Computed values

formula & symmetry & system & lab value & theory & remark & result \\
\hline
Zr₂CN & R3̄m & +3% biaxial strain in the (0001) plane, other dimensions held & - & DFT-LDA & - & mean density of states in a window of roughly ±0.2 eV centred on EF 0.271 states/eV per atom; Fermi velocity averaged over the Fermi surface 7.735 10⁵ m/s \\
Cd₇HgTe₈ & Cm & - & - & Stillinger-Weber (force field) & - & lowest q = 0 optical phonon frequency ν_opt (minus sign if imaginary) 49.07 cm^-1 \\
D019 Ti₃Ga & - & - & - & r²SCAN & - & calculated bandgap 0.00 eV \\
CdSnS₂ & P4mm & - & - & LDA (VWN) & doubtful & mean density of states in a window of roughly ±0.2 eV centred on EF 0.148 states/eV per atom \\
YFO & P6₃/mmc & +4.5% biaxial strain in the (0001) plane, other dimensions held & YFeO3 (Pnma): band gap = 2.6 eV (n-type electrode) & GGA-PBEsol & not the ground state & calculated bandgap 0.00 eV \\
Mo₃Al & Fm3̄m & - & - & LAK & - & cell volume per atom 15.9 Å³ per atom \\
α-PbO & P4/nmm & - & formation enthalpy = -219 kJ/mol (litharge, 298 K) & MACE-MPA-0 (machine-learned potential) & doubtful: it includes the strain energy of another functional's geometry & formation energy -1.24 eV/atom \\
O3-type sodium thiochromite & R3̄m & - & - & DFT-LDA & doubtful: it includes the strain energy of another functional's geometry & formation energy -1.06 eV/atom \\
Cd₂Hg₃Se₂Te₃ & Cm & - & - & SevenNet-l3i5 (machine-learned potential) & - & cell volume per atom 34.2 Å³ per atom \\
vanadia & I4/mmm & at 5 GPa & V2O5 (orthorhombic, Pmmn) at ambient pressure: optical gap = 2.2 eV (single crystal, optical absorption edge) & r2SCAN+rVV10 & - & calculated bandgap 0.00 eV \\
Mg₆ZnSe₇ & R3̄m & - & - & PBEsol+D3(BJ) & - & average electron effective mass 0.32 m_e \\
Ta₃VO₁₀ & Pm & - & - & GGA-PBE & doubtful & hole conductivity effective mass (directional harmonic mean) 2.514 m_e \\
Bi2ScFeO6 & R3 & - & - & PET-OMat-S (machine-learned potential) & - & Hill-averaged shear modulus GH 48.19 GPa; modulus of elasticity (Hill average) 125.1 GPa; C11 206.1 GPa; C12 105.0 GPa; C13 50.78 GPa; C33 141.1 GPa \\
Co₂OF₂ & I4/mmm & - & - & PBE+U & - & formation energy -1.83 eV/atom \\
Ta₃Te₂ & Aem2 & - & - & GGA-PBE & - & theoretical density 9.828 g/cc; mean nearest-neighbour distance 2.769 Å; lattice parameter a 7.845 Å; lattice constant b 23.46 Å; cell length c 5.860 Å; average Te-site bond length (first coordination sphere) 2.832 Å \\
W₄GeC₃ & P4̄3m & - & - & GGA-PBEsol & - & calculated bandgap 0.00 eV \\
chalcopyrite lithium aluminum ditelluride & - & - & - & PET-OMat-S (machine-learned potential) & - & C44 19.94 GPa; Voigt-Reuss-Hill Poisson ratio ν_VRH 0.294; aggregate compressional wave velocity VP 3.421 km s⁻¹; S-wave velocity of the polycrystalline material 1.848 km s⁻¹; Debye temperature from elastic constants 196.2 K \\
LiAg₇O₄ & C2/m & - & - & GGA-PBEsol & without LO-TO splitting & highest-frequency Γ mode without LO–TO splitting 811 cm^-1 \\
Janus SnSSe & P3m1 & at 3 GPa & SnSSe (alloy, P-3m1): band gap = 1.59 eV (nanostructure, diffuse reflectance) & HSE & - & calculated bandgap 1.04 eV \\
PbSrHf₂O₆ & P6̄m2 & on the lattice of PbSrPt2O6 & - & r²SCAN & - & mean nearest-neighbour distance 2.197 Å; Hf-site bond length averaged over the 6 nearest neighbours 2.066 Å \\
Sn₂Si₃C₄Ge & Cm & +3% biaxial strain in the (001) plane, other dimensions held & - & GGA-PBEsol & doubtful: the k-mesh, or the interpolation on it, may be too coarse & mean density of states in a window of roughly ±0.2 eV centred on EF 0.107 states/eV per atom \\
2H-SiC & P63mc & started as wurtzite & band gap = 3.2 eV (2H) & r²SCAN & - & calculated bandgap 2.69 eV \\
stannous sulfide & - & 2D sheet, on the lattice of SnSe & - & optB86b-vdW & - & electron affinity 3.51 eV \\
BaTiO3 & Amm2 & +1% biaxial strain in the (001) plane & unstrained BaTiO3 (perovskite, P4mm): band gap = 3.3 eV (approximate) & HSE & - & calculated bandgap 3.88 eV \\